Computed values

According to TPSS, orthorhombic Mo3S8W [Imm2, No. 44] has a hole effective mass (harmonic mean over directions) of 0.685 m₀.
At the DFT (PBE) level, tetragonal Fe4P2Tm [P42/mnm, No. 136] shows a cell volume per atom of 12.5 Å^3/atom.
According to DFT (PBE), monoclinic O4SiTi [P2, No. 3] (+1% biaxial strain in the (010) plane) has a unit cell dimension a of 5.983 Å, a b lattice parameter of 5.396 Å, a unit-cell parameter c of 9.476 Å, a ρ of 2.279 g/cm^3, an average distance from each atom to its closest neighbor of 1.684 Å and a minimum distance from Si to its nearest neighbors of 1.630 Å.
According to DFT-LDA, CuAu-ordered AgInSe2 [P-4m2] (+3% biaxial strain in the (110) plane, other dimensions held) has a lowest optical-branch frequency at the BZ center (negative for an imaginary mode) of 42.51 cm⁻¹.
According to HSE06@PBE, rhombohedral K4P2Zn [R-3m, No. 166] has a calculated energy gap of 1.68 eV.
At the PBE+D3(BJ) level, 2H-SnS2 [P-3m1] (+2% biaxial strain in the (0001) plane) shows a unit cell dimension a of 3.741 Å, a unit-cell parameter c of 5.686 Å, a ρ of 4.404 g/cm^3, an average distance from each atom to its closest neighbor of 2.603 Å, a minimum distance from S to its nearest neighbors of 2.603 Å and a distance from sulfur to the furthest atom in its first coordination sphere of 2.603 Å. Measurements on unstrained SnS2 (CdI2 type, P-3m1) find a = 3.63 Å. Measurements on unstrained SnS2 (P-3m1) find a density of 4.5 g/cm³ (288 to 298 K).
According to DFT-LDA, monoclinic HfPtSe4 [P2/m, No. 10] (at 8 GPa) (remark: doubtful) has a density of states N(E) averaged over approximately EF ± 0.2 eV of 0.128 states/eV per atom.
According to DFT-LDA, trigonal C4PbSi4Sn [P3m1, No. 156] (+1.6% biaxial strain in the (0001) plane) has a cell volume per atom of 14.5 Å^3/atom.
According to r²SCAN+rVV10, a sheet of Br3Cr (+1.5% biaxial strain in its plane) has a largest single-site spin moment (m_max) of 3.021 μ_B.
According to PBE+U, orthorhombic CdNi4O8Sr [Imm2, No. 44] has a ΔHf of -1.21 eV atom⁻¹.
At the PET-OMat-S (machine-learned potential) level, ScB5N6 [Amm2] (remark: doubtful: it includes the strain energy of another functional's geometry) shows a ΔHf of -0.81 eV atom⁻¹.
At the PET-OMat-S (machine-learned potential) level, Fe3CoB4 [Pm] (-2.25% biaxial strain in the (001) plane, other dimensions held) shows an E_strain of 16.70 meV/atom and an average in-plane stress (tensile positive) of -15.96 GPa.
At the LDA (VWN) level, CaCu5-type Co5Y shows a density of states N(E) averaged over approximately EF ± 0.2 eV of 1.696 states/eV per atom, a degree of spin polarisation around EF of -68.46 % and a largest single-site spin moment (m_max) of 1.421 μ_B. In the lab, it shows an ordered moment of 1.77 μB (for Co, the larger of two sites' moments, by polarised neutron diffraction).
According to r2SCAN meta-GGA, vacancy-ordered double perovskite Cs2I6Pt has an effective mass of electrons of 0.41 m₀.
According to PBE+D3, tetragonal CdMg2O4Zn [P-4m2, No. 115] (+1% uniaxial strain along [110]) has an effective mass of electrons of 0.25 m₀.
At the bond-order (force field) level, rhombohedral TeZn [R3m, No. 160] shows a bulk modulus K of 58 GPa. In experiments on TeZn (F-43m), the bulk modulus is 50 GPa.
At the GFN1-xTB (tight binding) level, cubic C3NV4 [Pm-3m, No. 221] shows a bulk modulus K of 208 GPa.
According to PBE+D3(BJ), cubic Ag2O has a cell volume per atom of 17.9 Å^3/atom. Experiment gives Ag2O (Pn-3m) a volume of 17.50 Å³/atom (diffraction).
At the r2SCAN meta-GGA level, orthorhombic Ba2O6RuTi [Amm2, No. 38] shows a density of states N(E) averaged over approximately EF ± 0.2 eV of 0.145 states/eV per atom and a degree of spin polarisation around EF of -84.36 %.
At the MACE-MPA-0 (machine-learned potential) level, orthorhombic Fe2NiPt [Cmmm, No. 65] (+3% biaxial strain in the (010) plane, other dimensions held) shows an E_strain of 28.55 meV/atom and an average in-plane stress (tensile positive) of 11.13 GPa.
At the MS2 level, monoclinic AlCdClS2 [P2/m, No. 10] (remark: doubtful: it includes the strain energy of another functional's geometry) shows a ΔHf of -0.85 eV atom⁻¹.
According to LAK, rhombohedral Ba4O6Pd [R-3c, No. 167] (+1.6% biaxial strain in the (10-10) plane) (remark: doubtful) has an effective mass of electrons of 2.38 m₀.
At the PET-MAD-S 1.6 (machine-learned potential) level, CaBe2N2 [P-3m1] shows a second-order elastic constant C44 of 157.1 GPa, a polycrystalline Poisson's ratio ν (Hill average) of 0.152, a polycrystalline longitudinal elastic wave velocity vl of 10.55 km/s, a shear sound speed (polycrystalline) of 6.763 km/s and a θD^el of 1059 K.
At the MACE-MPA-0+D3(BJ) (machine-learned potential) level, trigonal S4Se2Sn3 [P-3m1, No. 164] (+0.75% biaxial strain in the (0001) plane) shows an E_strain of 1.232 meV/atom and an average in-plane stress (tensile positive) of 1.091 GPa.